Computed values

## BaPdZnSb2(110) surface (P4/nmm), 7.1 Å thick film
PBEsol results
surface energy: 0.71 J/m²

## Hf2MoZn2(100) surface (Cmmm), 3.6 Å thick film
BEEF-vdW results
calculated band gap: 0.00 eV

## La2PtCuGe4 (C2), Zr substituting for La (next to 4 Cu, 10 Ge and 1 Pt), 1 in 8
PBEsol results
density of states within about 0.4 eV of the Fermi level: 0.359 states/eV per atom

## SnGe6 (Imm2), aluminum substitutional on germanium (site 2 of 7), 1/24 substitution
r²SCAN results
lattice constant a: 4.098 Å
lattice constant b: 28.86 Å
lattice constant c: 5.804 Å
mean distance from the doped site to its 4 nearest neighbours: 2.471 Å
change in volume per atom: 0.165 %

## Cu2O (P43212), (100) surface, 3.7 Å film
HISS results
remark: doubtful: it includes the strain energy of another functional's geometry
surface energy: 0.98 J/m²

## MgBe7C4 (P-43m)
r²SCAN+D3(BJ) results
volume: 7.5 Å³ per atom

## Cd7ZnSe5Te3 (P3m1), bromine substitutional on selenium (site 3 of 5), 1/15 substitution
HSE06 results
remark: doubtful: the k-mesh, or the interpolation on it, may be too coarse
calculated widest gap near the Fermi level: 0.510 eV

## ZrFe4Si2(100) surface (P4_2/mnm), 10.3 Å thick film
LDA results
magnetic moment: 0.55 μB per atom

## La2Ni2Sn (P4/mbm)
PBEsol results
remark: without LO-TO splitting
highest zone-center phonon: 147 cm⁻¹

## gallium(II) sulfide (GaS) (C2/m), 2D sheet, 2 layers thick
rVV10 results
calculated band gap: 1.82 eV
lab value: GaS (hexagonal layered, P63/mmc): optical gap = 3.02 eV (few layers, film, 2 layers, UV-visible absorption spectroscopy)

## InAl2NAs2, (11-20) slab, ~8 Å thick, indexed on the ordered crystal's axes
LDA results
ionization energy: 5.41 eV

## LaGa3Al(100) surface (I4mm), 4.5 Å thick film
r²SCAN results
mean distance to the nearest neighbour: 2.761 Å
distance between the film's outermost nuclei: 2.736 Å
shortest distance between two atoms: 2.621 Å

## Fe2Ga2S5 (P6_3/mmc), 2D sheet, 1L
r²SCAN+rVV10 results
remark: not the ground state; doubtful: the cells may differ in a second way, such as a distortion that only some of them made, so their differences needn't come from the stated change
density of states within about 0.2 eV of the Fermi level: 0.496 states/eV per atom

## MgNi4O8 (R-3m), selenium substitutional on oxygen (3-fold site), 1/16 substitution
vdW-DF2 results
remark: not the ground state
net spin moment of the cell: 3.96 μB
largest spin moment on one atom: 1.564 μB

## alpha-PbO2-type tin dioxide (Pbcn), gold substitutional on tin, dopant: Au, 25%
mBJ results
net spin moment of the cell: 1 μB
largest spin moment on one atom: 0.383 μB

## ScNiSi3(100) surface (Cmmm), 5.7 Å thick film
PBEsol results
work function: 4.64 eV

## ZrTiSnS6 (P3m1), scandium substitutional on titanium, 1/4 substitution
r²SCAN+rVV10 results
remark: doubtful
net spin moment of the cell: 0.958 μB

## SrNi2Si2(101) surface (I4/mmm), 7.5 Å thick film
LDA results
remark: doubtful: it includes the strain energy of another functional's geometry
surface energy: 1.45 J/m²

## Sn3GeS4Se4, neutral selenium vacancy (site 1 of 4) in a sheet, 36-atom supercell, referenced to the pure elements
r²SCAN+SOC results
remark: doubtful: it includes the strain energy of another functional's geometry
formation energy: 1.18 eV

## V2WRh(110) surface (P4/mmm), 6.4 Å thick film
r²SCAN+SOC results
remark: doubtful: it includes the strain energy of another functional's geometry
surface energy: 2.78 J/m²

## PdPtCo2Ge2 (P4mm), neutral germanium antisite on the cobalt site, 24-atom supercell, referenced to the pure elements
r²SCAN results
formation energy: 0.60 eV

## SrCaNb2O6(100) surface (I-42m), 8.4 Å thick film
PBEsol results
work function: 2.77 eV

## Pd5Te (C2/m)
PBEsol results
elastic Debye temperature: 252.5 K

## Ag2CrGaF8(010) surface (Cmmm), 7.6 Å thick film
r²SCAN+rVV10 results
magnetic moment: 0.25 μB per atom

## MgCd7Se6Te2 (C2), arsenic substitutional on selenium (site 2 of 3), 1/18 substitution
rVV10 results
remark: doubtful: it includes the strain energy of another functional's geometry
substitution energy: 2.05 eV

## spinel Mg2VO4, arsenic substitutional on oxygen, 1/16 substitution
r²SCAN results
density of states within about 0.4 eV of the Fermi level: 0.228 states/eV per atom
spin polarisation near the Fermi level: 97.12 %
net spin moment of the cell: 3 μB
largest spin moment on one atom: 1.214 μB

## Co2PdNi6(001) surface (C2/m), 21.3 Å thick film
LDA results
density of states within about 0.2 eV of the Fermi level: 1.341 states/eV per atom
spin polarisation near the Fermi level: -76.69 %
largest spin moment on one atom: 1.692 μB

## Zr4Nb2C3N3 (C2/m), Hf substituting for Zr, 1 in 12
HSE06 results
remark: doubtful: it includes the strain energy of another functional's geometry
substitution energy: -0.02 eV

## Ac4CoCl5(100) surface (Immm), 8.0 Å thick film
r²SCAN+rVV10 results
electron affinity: 2.63 eV

## Al5P4As(010) surface (Cm), 5.8 Å thick film
r²SCAN results
electron affinity: 5.04 eV

## Hf3Zr2C2N3 (C2/m), Ti substituting for Hf (next to 3 C and 3 N), 1 in 9
PBEsol results
density of states within about 0.4 eV of the Fermi level: 0.234 states/eV per atom

## Fe4Pt4Ni5 (I4/m)
PBEsol results
magnetic moment: 1.26 μB per atom